When InAsS3Se (space group P1, #1) is calculated with HSE06, the calculated smallest direct gap is 3.164 eV, the shear modulus (Hill average) is 10.26 GPa, the Young's modulus (Hill average) is 25.44 GPa, the Poisson's ratio (Hill average) is 0.240, the longitudinal speed of sound in a polycrystal is 2.871 km/s and the transverse speed of sound in a polycrystal is 1.680 km/s.
We ran PBEsol on Pt2CoCr (space group P4/mmm, #123) (remark: doubtful) and found that its volume is 13 Å³/atom. When it is measured, the volume is 13.66 Å³/atom (diffraction).
When Li2CrBr4 (space group C2/m) (+0.8% biaxial strain in the (010) plane) is calculated with CHGNet 0.3.0 (machine-learned potential), the volume is 24 Å³/atom.
When WCoF6 (space group R-3, #148) is calculated with HSE06, the largest spin moment on one atom is 2.771 μB.
We ran PBEsol on ZrTiO4 (space group P-421m) (+1% uniaxial strain along [001]) and found that its hole mass (harmonic mean over directions) is 2.227 m_e, its energy relative to the unstrained cell is 1.256 meV/atom and its uniaxial stress, positive in tension is 3.642 GPa.
When RuCu3Ga5 (space group I-4m2) (at 10 GPa) is calculated with r2SCAN, the reflectance at 589 nm is 61.41 %, the refractive index at 589 nm is 3.377, the extinction coefficient at 589 nm is 3.980, the refractive index at 193 nm is 1.148 and the extinction coefficient at 193 nm is 2.136.
When BiGaCd2O6 (space group R3, #146) is calculated with HSE06, the formation energy is -1.2 eV/atom.
We ran PET-OMat-S (machine-learned potential) on NiHfGe (space group P-62m, #189) and found that its lowest optical phonon at the zone centre (negative if imaginary) is 67.26 cm⁻¹.